Computed values

When TiPt2Al4 (R-3m) is calculated with r2SCAN, the closest Pt–Al contact distance is 2.52 Å and the closest Ti–Al contact distance is 2.73 Å.
We ran r2SCAN+rVV10 shifted to the HSE06 gap on monoclinic Tl3PaGe2Te6 (C2/m) and found that its n∞ is 3.76, its high-frequency relative permittivity is 14.1, its refractive index n (λ = 589 nm) is 5.25, its static electronic birefringence is 0.114, its birefringence value (Δn) at λ = 589 nm is 0.745 and its direct absorption onset at α = 1 μm⁻¹ is 1.81 eV.
When rhombohedral PuIBrF (R3m) is calculated with r2SCAN+rVV10, the number of 6d electrons per plutonium atom in filled states is 1.3, the occupied Pu 6d band center relative to the valence band maximum is -4.02 eV, the number of 5f electrons per plutonium atom in filled states is 5.2, the occupied Pu 5f band center relative to the valence band maximum is -1.00 eV, the number of 5p electrons per iodine atom in filled states is 5.1 and the occupied I 5p band center relative to the valence band maximum is -2.24 eV.
We ran HSE06 on V4O7F5 (P1) and found that its calculated Eg is 2.83 eV.
When tetragonal ZrAgZn2 (P4/mmm) is calculated with r2SCAN, the second-order elastic constant C11 is 130 GPa, the second-order elastic constant C12 is 96.2 GPa, the second-order elastic constant C13 is 101 GPa, the second-order elastic constant C33 is 117 GPa, the second-order elastic constant C44 is 71.4 GPa and the second-order elastic constant C66 is 62.6 GPa.
When orthorhombic ZrNi5Si2 (Immm) is calculated with r2SCAN, the partial DOS of Zr 4d states at EF per eV and Zr atom is 0.67, the partial DOS of Ni 3d states at EF per eV and Ni atom is 0.68 and the partial DOS of Si 3p states at EF per eV and Si atom is 0.29.
When PtCu2 (I41/amd) is calculated with r2SCAN, the number of 5d electrons per platinum atom in filled states is 9.2, the centroid of the occupied Pt 5d PDOS (EF = 0) is -3.13 eV, the number of 3d electrons per copper atom in filled states is 9.8 and the centroid of the occupied Cu 3d PDOS (EF = 0) is -2.48 eV.
When tetragonal MnAu7 (I4/mmm) is calculated with r2SCAN, the manganese electric field gradient (Vzz) is -0.21 ×10²¹ V/m², the EFG asymmetry parameter η at the Mn site is 0.00, the magnitude of the Mn quadrupole coupling constant is 1.70 MHz and the highest-frequency Mn NQR line is 0.511 MHz.
We ran r2SCAN on orthorhombic Ta2GaAl (Cmcm) and found that its ⟨V_Bader⟩(Ta) is 17.6 Å^3, its ⟨V_Bader⟩(Ga) is 17.8 Å^3 and its ⟨V_Bader⟩(Al) is 11.9 Å^3.
We ran r2SCAN on ScCo2Al (Pmma) and found that its E_form is -0.33 eV per atom.
We ran r2SCAN+rVV10 on tetragonal Sr3SnCl8 (I4/mmm) and found that its tin electric field gradient (Vzz) is 0.062 ×10²¹ V/m², its EFG asymmetry parameter η at the Sn site is 0.00, its chlorine electric field gradient (Vzz) is 2.54 ×10²¹ V/m², its EFG asymmetry parameter η at the Cl site is 0.03, its magnitude of the Cl quadrupole coupling constant is 5.01 MHz and its highest-frequency Cl NQR line is 2.51 MHz.
When orthorhombic Sr2PtCuGa4 (Amm2) is calculated with r2SCAN, the real permittivity ε′ at 633 nm is -6.5 and the imaginary part of the dielectric constant at a wavelength of 633 nm is 12.
We ran r2SCAN on hexagonal Sc2Pd3Si (P6_3/mmc) and found that its Drude plasma energy ħΩ_p is 3.10 eV, its square root of the mean-square Fermi velocity is 3.61 ×10⁵ m/s, its ρ·λ is 20.4 ×10⁻¹⁶ Ω m², its smallest principal plasma frequency is 2.39 eV, its max. plasma freq. is 4.17 eV and its resistivity × MFP along the best axis is 13.7 ×10⁻¹⁶ Ω m².
When orthorhombic Mn2Co (Pnma) is calculated with r2SCAN, the magnetic moment is 0.00 μ_B/atom.
We ran r2SCAN on cubic Ag3Sb4F24 (I-43d) and found that its number of 2p electrons per fluorine atom in filled states is 5.6 and its centroid of the occupied F 2p PDOS (EF = 0) is -3.74 eV.
When tetragonal Hf8RhPd3 (P4/mmm) is calculated with r2SCAN, the unscreened Drude ħω_p is 4.17 eV, the lowest principal unscreened plasma frequency is 3.17 eV, the lowest plasmon energy is 13.12 eV, the Q_LSP (−ε′/ε″) at 633 nm is 0.04, the fraction of incident sunlight absorbed by an opaque specimen is 42 % and the visible light transmittance of a 10 nm film is 20 %.
We ran r2SCAN on Zr5RuRh4 (P4/mmm) and found that its imaginary part of the interband dielectric function at 3 eV is 13 and its imaginary part of the interband dielectric function at 5 eV is 12.
We ran r2SCAN+U on rhombohedral lanthanum iron borate (LaFe3(BO3)4) (R32) and found that its calculated smallest direct band-gap energy Eg,dir is 2.63 eV.
When monoclinic C11H10O3N2S (Cm) is calculated with r2SCAN+rVV10, the number of 2p electrons per carbon atom in filled states is 2.6, the occupied C 2p band center relative to the valence band maximum is -4.76 eV, the number of 1s electrons per hydrogen atom in filled states is 0.7, the occupied H 1s band center relative to the valence band maximum is -5.21 eV, the number of 2p electrons per oxygen atom in filled states is 4.6 and the occupied O 2p band center relative to the valence band maximum is -3.25 eV.
When the 121Sb Mössbauer spectrum of RbSrSbS4 (P21/m) is calculated with r2SCAN+rVV10, the δ(Sb) relative to InSb is 3.01 mm/s, the Sb quadrupole coupling constant is 1.06 mm/s, the antimony electric field gradient (Vzz) is -2.41 ×10²¹ V/m² and the EFG asymmetry parameter η at the Sb site is 0.38.
We ran GW (G0W0 from r2SCAN) on tetragonal lithium tellurate (Li2TeO4) (P4_122) and found that its calculated Eg is 5.56 eV.
Measurements on ScCu2Ga (Fm-3m) find a volume of 14.59 Å³/atom (diffraction). We ran r2SCAN on ScCu2Ga (P63/mmc) and found that its volume is 15.1 Å³/atom.
When hexagonal Sc3CuAu2In3 (P-62m) is calculated with r2SCAN, the average Sc Bader charge is 1.59 e, the average Cu Bader charge is -0.81 e, the average Au Bader charge is -1.76 e and the average In Bader charge is -0.15 e.
When cubic BiMn3O8 (P4_332) is calculated with r2SCAN+U, the closest Mn–O contact distance is 1.89 Å and the closest Bi–O contact distance is 2.29 Å.